Simulation summary

We ran DFT (PBEsol) on Cr2Tl (I4/mmm, #139) ((001)-plane biaxial strain: +3%) and found that its frequency of the lowest Γ-point optical mode (negative values denote imaginary frequencies) is 115.3 cm⁻¹. We ran PET-MAD-S 1.6 (machine-learned potential) on B1 aluminium arsenide and found that its average volume per atom is 18.3 Å³/atom. Measurements on AlAs (F-43m) find a volume of 22.67 Å³/atom (diffraction). We ran DFT (PBEsol) on FePtMn6 (Cmcm, #63) (remark: doubtful) and found that its ΔH_f is -0.10 eV atom⁻¹. We ran DFT (PBEsol) on GeSiO2S2 (C2, #5) ([010], [100] shear strain component = +2.25%) and found that its total energy per atom referenced to zero strain is 0.950 meV atom⁻¹ and its shear stress component is 0.757 GPa. We ran DFT (PBE) on a free-standing 2D crystal of Sb2SeTe2 (+0.5% in-plane biaxial strain) and found that its frequency of the lowest Γ-point optical mode (negative values denote imaginary frequencies) is 41.87 cm⁻¹. We ran DFT (PBE) on half-Heusler IrMnSb (F-43m) and found that its electronic density of states near the Fermi level (within about 0.2 eV) is 0.425 states/eV per atom, its ⟨v_F⟩ is 4.350 10⁵ m/s, its electron spin polarization in an energy window around E_F is 70.58 % and its max. atomic spin moment m_s is 3.145 μ_B. When In2GaAlO6 (R3, #146) ((0001)-plane biaxial strain: -3%) is calculated with DFT (PBEsol), the theoretical E_gap is 2.36 eV. We ran DFT (PBEsol) on Ti2NbVSe8 (Pmmm, #47) and found that its average volume per atom is 21.6 Å³/atom. When B6N5P (Cm, #8) is calculated with MACE-MPA-0 (machine-learned potential), the average volume per atom is 6.9 Å³/atom. When YCd2Si2 (P-3m1) is calculated with DFT (PBEsol), the density is 5.681 g/cm^3, the average nearest-neighbor distance is 2.683 Å, the a-axis length is 4.314 Å, the lattice parameter c is 6.708 Å and the ⟨d_NN⟩ (Cd site, 4-fold coordination) is 2.664 Å. We ran rev-vdW-DF2 on ordered Ga2Se1.5Te1.5 (C2/m, #12) (using the Sb4Se3Te3 cell parameters) and found that its electronic density of states near the Fermi level (within about 0.2 eV) is 0.470 states/eV per atom. When Ca2HfRuO6 (P4/mmm, #123) (using the Sr2HfRuO6 cell parameters) is calculated with HSEsol, the theoretical E_gap is 0.00 eV. We ran DFT-LDA on MnFePd6 (P4/mmm, #123) and found that its total magnetic moment per atom is 1.07 μ_B/atom. When Sc2InAlN4 (R-3m, #166) (+2% [0001] uniaxial strain) is calculated with DFT (PBEsol), the a-axis length is 3.134 Å, the lattice parameter c is 30.97 Å, the density is 5.443 g/cm^3, the average nearest-neighbor distance is 2.198 Å, the d_min(Sc–first shell) is 2.216 Å and the longest Sc bond length in the first coordination shell is 2.240 Å. When WMoSe4 (P-3m1) (on the lattice of WMoS4) is calculated with rev-vdW-DF2, the average nearest-neighbor distance is 2.507 Å and the ⟨d_NN⟩ (Se site, 3-fold coordination) is 2.507 Å. When TiCuAl (I4mm, #107) is calculated with PET-OMat-S (machine-learned potential) (remark: without LO-TO splitting), the top zone-centre optical mode is 296 cm⁻¹. When ZrPt3Se5Te3 (P3m1) is calculated with DFT-LDA (remark: doubtful: it includes the strain energy of another functional's geometry), the ΔH_f is -0.61 eV atom⁻¹. We ran hybrid DFT (HSE06) on a sheet of Sc2BiSbSe4Te2 (+2% biaxial strain in its plane) (remark: doubtful) and found that its conduction band minimum below the vacuum level is 3.37 eV. When NbTi3Si4 (Pmmm, #47) is calculated with PET-OMAD-S (machine-learned potential), the frequency of the lowest Γ-point optical mode (negative values denote imaginary frequencies) is -31.88 cm⁻¹. When CrTiN2 (P4/mmm, #123) is calculated with DFT (PBEsol), the total magnetic moment per atom is 0.59 μ_B/atom. We ran DFT (PBE) on MnFe2Co2 (Fmmm, #69) and found that its theoretical E_gap is 0.00 eV. We ran DFT (PBEsol) on LiNaO (P4/nmm, #129) ((001)-plane biaxial strain: -1.6%) and found that its ε_zz (z normal to the (001) plane) is 1.224 %. We ran rev-vdW-DF2 on InBAsSb (R3m, #160) and found that its average volume per atom is 21.6 Å³/atom. When LaLuY2O6 (Pm, #6) (-3% [010] uniaxial strain) is calculated with DFT (PBEsol) (remark: doubtful), the hole eff. mass (directional harmonic avg.) is 1.107 m0.